First-principles data

## tetragonal In<sub>2</sub>Sc<sub>5</sub>TiAg<sub>4</sub> (I4/mmm, tetragonal)
PBEsol results
compression modulus: 88 GPa

## K2PtCl6-type K<sub>2</sub>RuBr<sub>6</sub>
OFR2 results
density of states within about 0.2 eV of the Fermi energy: 0.573 states/eV per atom
spin polarization near E<sub>F</sub>: -99.96 %
maximum site-projected spin moment: 1.383 μB

## orthorhombic Ca<sub>2</sub>GeO<sub>4</sub> (Pbam, orthorhombic)
PBEsol results
lowest optical phonon frequency at Γ (imaginary shown as negative): 80.38 cm-1
mean electronic dielectric constant ε<sub>∞</sub>: 4.034
mean long-wavelength refractive index: 2.008

## monoclinic Al<sub>2</sub>Ir (C2/m, monoclinic)
HSE06 results
theoretical electronic band gap: 0.00 eV

## cubic BaSrY<sub>4</sub>O<sub>8</sub> (F-43m, cubic)
LDA results
ΔE<sub>mix</sub> vs. Fd-3m BaY<sub>2</sub>O<sub>4</sub> and Fd-3m SrY<sub>2</sub>O<sub>4</sub>: 3.287 meV/atom

## triclinic CuSeO<sub>3</sub> (P-1, triclinic), external pressure of 6 GPa
GW (G0W0 from HSE06) results
remark: not the ground state
theoretical electronic band gap: 4.58 eV
measured: CuSeO3 (phase not stated) at ambient pressure: band gap = 3.9 eV

## rhombohedral Bi<sub>2</sub>SSe<sub>2</sub> (R-3m, rhombohedral)
HSE06+D3 results
remark: without LO-TO splitting
highest Γ-point phonon frequency: 232 cm-1

## rhombohedral CdHgSeTe (R3m, rhombohedral), +3% biaxial strain in (0001), no Poisson relaxation
r2SCAN results
mean nearest-neighbour (NN) spacing: 2.778 Å
shortest Cd–X distance (X in the first shell): 2.777 Å
distance from Cd to its farthest first-shell neighbor: 2.885 Å

## tetragonal SnGeAs<sub>2</sub> (I-42d, tetragonal)
HSE06 results
density of states within about 0.4 eV of the Fermi energy: 0.189 states/eV per atom

## rhombohedral Mg<sub>2</sub>AuAl<sub>3</sub> (R-3m, rhombohedral)
vdW-DF-cx results
ΔE<sub>f</sub>: -0.19 eV/atom

## orthorhombic Al<sub>5</sub>Sn (Cmmm, orthorhombic), cell parameters taken from Al<sub>5</sub>Ge
HSE06 results
theoretical electronic band gap: 0.00 eV

## cubic AlLa (Pm-3m, cubic)
HSE03 results
theoretical electronic band gap: 0.00 eV
measured: AlLa (Cmcm): band gap = 0 eV (a metal, no gap)

## tetragonal FeMn<sub>2</sub>Pt (P4/mmm, tetragonal)
PET-OMat-S (machine-learned potential) results
ΔE<sub>f</sub>: -0.12 eV/atom

## tetragonal BaMgAg (P4/nmm, tetragonal)
HSE06 results
density of states within about 0.4 eV of the Fermi energy: 0.680 states/eV per atom
max. Γ phonon freq. (computed cell): 189.7 cm-1

## rhombohedral Mg<sub>7</sub>S<sub>3</sub>SeTe<sub>3</sub> (R3m, rhombohedral)
PET-OMat-S (machine-learned potential) results
G<sub>VRH</sub>: 14.75 GPa
polycrystalline Young's modulus (Hill): 39.58 GPa
C<sub>11</sub>: 65.03 GPa
C<sub>12</sub>: 30.73 GPa
C<sub>13</sub>: 27.06 GPa
C<sub>33</sub>: 76.02 GPa

## CdHg2ZnS4 (I-42m)
r2SCAN results
theoretical minimum vertical band gap: 0.764 eV

## triclinic AuSeH (P-1, triclinic)
r²SCAN+D3(BJ) results
remark: without LO-TO splitting
highest Γ-point phonon frequency: 4222 cm-1

## orthorhombic Hf<sub>2</sub>N<sub>2</sub>Se (Immm, orthorhombic)
TASK results
theoretical electronic band gap: 2.90 eV

## trigonal SrAg<sub>2</sub>S<sub>2</sub> (P-3m1, trigonal)
HSE06 results
theoretical electronic band gap: 1.85 eV

## Sr4Zn (Pm-3m)
MS2 results
theoretical electronic band gap: 0.00 eV

## monoclinic SrN<sub>3</sub>Br (P2<sub>1</sub>/m, monoclinic)
r2SCAN results
ΔE<sub>f</sub>: -0.92 eV/atom

## tetragonal Y<sub>2</sub>Zr<sub>4</sub>Pt<sub>5</sub>Rh (I4/mmm, tetragonal)
r2SCAN results
v<sub>t</sub> (polycrystal): 1.768 km s⁻¹
elastic Debye temperature θ<sub>D</sub>: 220.6 K

## trigonal Ta<sub>2</sub>TiSi<sub>3</sub>C<sub>6</sub> (P3m1, trigonal), [0001]–[11-20] shear strain: +3.6%
r2SCAN results
mean nearest-neighbour (NN) spacing: 1.953 Å
shortest Si–X distance (X in the first shell): 1.919 Å
distance from Si to its farthest first-shell neighbor: 1.948 Å

## orthorhombic Hf<sub>2</sub>ZrAlC<sub>4</sub> (Pmmm, orthorhombic)
HSE06 results
remark: doubtful: it includes the strain energy of another functional's geometry
ΔE<sub>f</sub>: -0.54 eV/atom